[SevenNet-0 (machine-learned potential)] Cu₂CdO₄ (I4₁/a): mean atomic volume = 11.1 Å3/atom
[PBEsol+D3] ordered Mg₀.₅Zn₀.₅Br₂ (P2/m): mean atomic volume = 24.7 Å3/atom
[DFT-PBE] ordered HgS₀.₅Se₀.₅ (P3m1), -2.4% biaxial strain in the (0001) plane: mean atomic volume = 27.9 Å3/atom
[DFT-PBEsol] CoPtNi2 (P2/m): mean atomic volume = 11.8 Å3/atom
[PBE+U] Gd₂Rh₅B₄ (Fmmm): mean atomic volume = 13.8 Å3/atom
[DFT-PBE] ordered BaZr₀.₅Ti₀.₅O₃ (P4/mmm), at 4 GPa: mean atomic volume = 13.7 Å3/atom
[DFT (LDA)] SnSSe (P3̄m1): mean atomic volume = 23.0 Å3/atom
[DFT (LDA)] ordered ReS₁.₅Se₀.₅ (P3m1): mean atomic volume = 17.0 Å3/atom
[optB88-vdW] Mg₃Au (P6₃/mmc), +1.6% biaxial strain in the (0001) plane: mean atomic volume = 21.1 Å3/atom; vs observed: unstrained Mg3Au (P63/mmc): volume = 19.72 Å³/atom (diffraction)
[DFT-PBE] W2Mo2GeSi7 (P4mm), -2.4% biaxial strain in the (001) plane: mean atomic volume = 13.3 Å3/atom
[DFT-PBE] PdAg₇ (Pmm2): mean atomic volume = 17.6 Å3/atom
[DFT-PBEsol] TlInSSe (P4/mmm), at 0.5 GPa: mean atomic volume = 24.3 Å3/atom